Computed values

When K2LaO6At (#225) is calculated with r2SCAN, the volume is 16.3 Å³/atom.

When ordered RbTl2Ta0.5Nb0.5Se4 (#111) is calculated with r2SCAN, the volume is 33.0 Å³/atom.

We ran WC on Si3CO8 (#5) and found that its volume is 13.8 Å³/atom.

When ZrCuAgSi2 (#22) is calculated with PET-OMAD-S (machine-learned potential), the volume is 15.3 Å³/atom.

When AcHO2 (#4) is calculated with r2SCAN, the volume is 14.7 Å³/atom.

When Ni4Zn (R-3m) is calculated with PBEsol, the volume is 10.8 Å³/atom.

When Hf2SnS2Se4 (#8) is calculated with r2SCAN+D3(BJ), the volume is 24.4 Å³/atom.

Experimentally, YZn3 (Pnma) has a volume of 18.62 Å³/atom (diffraction). When YZn3 (#62) is calculated with PET-OMAD-S (machine-learned potential), the volume is 17.5 Å³/atom.

We ran HSE06 on Ga3AlP3Sb (R3m) and found that its volume is 22.4 Å³/atom.

When Ti6RuCu5 (Cmm2) is calculated with PET-MAD-S 1.6 (machine-learned potential), the volume is 14.3 Å³/atom.

We ran r2SCAN on Fe2Pd2Ni3Pt3 (#1) and found that its volume is 13.4 Å³/atom.

We ran SevenNet-l3i5 (machine-learned potential) on PtPd3Cu3 (R-3) and found that its volume is 13.9 Å³/atom.

In experiments on ZnGeP2 (I-42d), the volume is 20.05 Å³/atom (diffraction). When ZnGeP2 (#5) is calculated with PBEsol, the volume is 19.7 Å³/atom.

When ScGa2InO6 (#15) is calculated with PBEsol, the volume is 12.0 Å³/atom.

When W2Mo3S4Se6 (Cm) is calculated with r2SCAN+D3(BJ), the volume is 19.5 Å³/atom.

When MnCoZn2 (#47) is calculated with SevenNet-0 (machine-learned potential), the volume is 12.6 Å³/atom.